Simulation summary

gallium monosulfide (GaS), sheet, lattice parameters set to GaSe values / PET-OMat-S+D3(BJ) (machine-learned potential) (remark: without LO-TO splitting) / maximum zone-center phonon frequency (no LO-TO splitting) 319 cm^-1
In2Ga2SSe3 in P3m1 / MACE-MPA-0+D3(BJ) (machine-learned potential) (remark: without LO-TO splitting) / maximum zone-center phonon frequency (no LO-TO splitting) 292 cm^-1
Hf2GeO6 in Immm / DFT-PBEsol (remark: without LO-TO splitting) / maximum zone-center phonon frequency (no LO-TO splitting) 676 cm^-1
L10 NiFe, under biaxial strain of -0.5% in the (001) plane / EAM (force field) (remark: without LO-TO splitting) / maximum zone-center phonon frequency (no LO-TO splitting) 508 cm^-1
thallium lead triiodide (TlPbI3) in Pm-3m / rVV10 (remark: without LO-TO splitting) / maximum zone-center phonon frequency (no LO-TO splitting) 98 cm^-1
Ta4InTe4Se4 in F-43m / MACE-MPA-0 (machine-learned potential) (remark: without LO-TO splitting) / maximum zone-center phonon frequency (no LO-TO splitting) 204 cm^-1
NbV3O8 in P2/m / PET-OMat-S (machine-learned potential) (remark: without LO-TO splitting) / maximum zone-center phonon frequency (no LO-TO splitting) 839 cm^-1
Mg2STe in P3m1, under biaxial strain of +2% in the (0001) plane / DFT-PBEsol (remark: without LO-TO splitting) / maximum zone-center phonon frequency (no LO-TO splitting) 355 cm^-1
Sn2GeSiO8 in P2/m / MACE-MPA-0 (machine-learned potential) (remark: without LO-TO splitting) / maximum zone-center phonon frequency (no LO-TO splitting) 797 cm^-1
CdHgSTe in P3m1, under biaxial strain of -2% in the (0001) plane / PW91 (remark: without LO-TO splitting) / maximum zone-center phonon frequency (no LO-TO splitting) 252 cm^-1
trigonal Te in P3121 / DFT-PBEsol (remark: without LO-TO splitting) / maximum zone-center phonon frequency (no LO-TO splitting) 124 cm^-1 [measured: highest zone-centre phonon 141 cm⁻¹ (Raman at room temperature)]
W2MoSi6 in C222, under biaxial strain of +1% in the (001) plane / DFT-PBEsol (remark: without LO-TO splitting) / maximum zone-center phonon frequency (no LO-TO splitting) 422 cm^-1
Al4P2AsSb in Pmm2, at 6 GPa / DFT-PBE (remark: without LO-TO splitting) / maximum zone-center phonon frequency (no LO-TO splitting) 434 cm^-1
ZrTiCu2 in Pmma / PET-OMat-S (machine-learned potential) (remark: without LO-TO splitting) / maximum zone-center phonon frequency (no LO-TO splitting) 239 cm^-1
diindium trisulfide (In2S3) in R-3m, under biaxial strain of +0.75% in the (0001) plane / DFT (LDA) (remark: without LO-TO splitting) / maximum zone-center phonon frequency (no LO-TO splitting) 289 cm^-1 [measured: unstrained In2S3 (beta, I41/amd): highest zone-centre phonon 368 cm⁻¹ (300 K, Raman)]
K8GaNbO8 in C2/m / SevenNet-l3i5 (machine-learned potential) (remark: without LO-TO splitting) / maximum zone-center phonon frequency (no LO-TO splitting) 710 cm^-1